B1 PbS was studied in r2SCAN+rVV10, where its Voigt-Reuss-Hill Poisson ratio ν_VRH equals 0.271, its speed of sound (longitudinal, polycrystalline) equals 3.781 km/s, its aggregate shear-wave velocity V_S equals 2.119 km/s and its elastic-constant Debye temperature T_D equals 236.8 K. When it is measured, the Poisson's ratio is 0.27 (295 K, Voigt-Reuss-Hill average of measured elastic constants), the longitudinal speed of sound is 3460 m/s (NaCl type), the transverse speed of sound is 1840 m/s (cubic, 298 K) and the Debye temperature is 228 K.
ordered In₀.₅Ga₀.₅P₀.₅As₀.₅ (Pmm2) was studied in PET-OMat-S (machine-learned potential), where its isotropic shear modulus μ (Hill approximation) equals 33.53 GPa and its E_VRH equals 84.58 GPa.